Task: estimate the DFT (PBE) result for ScCoSi (space group Fmmm, no. 69).
Answer: formation energy -0.4 eV/atom

Task: estimate the DFT (PBEsol) result for a substitutional cadmium impurity at the scandium site (CdSc) in ScIn3O6 (space group R3, no. 146) (site fraction 1/4).
Answer: lattice constant a 5.487 Å, lattice constant c 14.53 Å, mean distance from the doped site to its 6 nearest neighbours 2.256 Å and change in volume per atom 1.083 %

Q: What does MACE-MPA-0 (machine-learned potential) give for ordered Zn0.5Cd0.5Te (space group Pmc21, no. 26)?
A: The volume is 33 Å³/atom.

Task: estimate the r2SCAN meta-GGA result for ordered W0.25Mo0.75C (space group P63/mmc, no. 194).
Answer: density of states within about 0.4 eV of the Fermi level 0.330 states/eV per atom

Task: estimate the DFT (PBEsol) result for ordered SrHf0.5Ti0.5O3 (space group Fm-3m, no. 225) (remark: doubtful: the cell and its end members may not have kept one structure).
Answer: energy of mixing from SrTiO3 and SrHfO3 in the Pm-3m structure 4.121 meV/atom

Q: What does HSE06@PBE give for the (10-10) surface plane of ZnO (t_film = 8.5 Å)?
A: The electron affinity is 4.7 eV.
In the lab, it shows an electron affinity of 4.6 eV ((10-10) face).

Task: estimate the AM05 result for Cs3ScV2O8 (space group P-3m1).
Answer: computed widest gap near the Fermi level 3.057 eV and computed gap between filled and empty levels 3.057 eV

Task: estimate the DFT-LDA result for the (10-10) surface plane of CsCaBr3 (space group P63/mmc, no. 194) (t_film = 13.4 Å).
Answer: ionization potential 6.3 eV

Q: What does DFT (PBEsol) give for a substitutional magnesium impurity at the gallium site (MgGa) in LiPtGa2 (space group Fm-3m, no. 225) (site fraction 1/16)?
A: The substitution energy is -0.2 eV.

Q: What does HSE06 hybrid DFT give for a two-dimensional crystal of ordered PtTe0.5S0.5Se (remark: doubtful: it includes the strain energy of another functional's geometry)?
A: The energy of mixing from PtSSe and PtTeSe as such sheets is -4.022 meV/atom.

Q: What does PBE+D3(BJ) give for HfNbS4 (space group P-3m1, no. 164)?
A: The lattice constant a is 3.469 Å and the lattice constant c is 11.48 Å.

Q: What does DFT (PBEsol) give for the (110) surface plane of NiAg3 (space group P4/mmm, no. 123) (t_film = 8.0 Å)?
A: The surface energy is 1.3 J/m2.

Task: estimate the MACE-MPA-0+D3(BJ) (machine-learned potential) result for a sheet of BiSbSeTe2 (space group P21/m) (1 layer).
Answer: formation energy -0.2 eV/atom

Task: estimate the PBE+D3(BJ) result for HfTaSe4 (space group C2/m).
Answer: formation energy -1.0 eV/atom

Q: What does DFT (PBE) give for the (11-20) surface plane of Ge2SiC (space group P3m1, no. 156) (t_film = 3.6 Å)?
A: The mean distance to the nearest neighbour is 1.999 Å, the distance between the film's outermost nuclei is 2.814 Å and the shortest distance between two atoms is 1.867 Å.

Task: estimate the r2SCAN meta-GGA result for a substitutional zinc impurity at the aluminum site (ZnAl) in YAl2N3 (space group Cmc21, no. 36) (25% Zn doping).
Answer: net spin moment of the cell 1 μB and largest spin moment on one atom 0.211 μB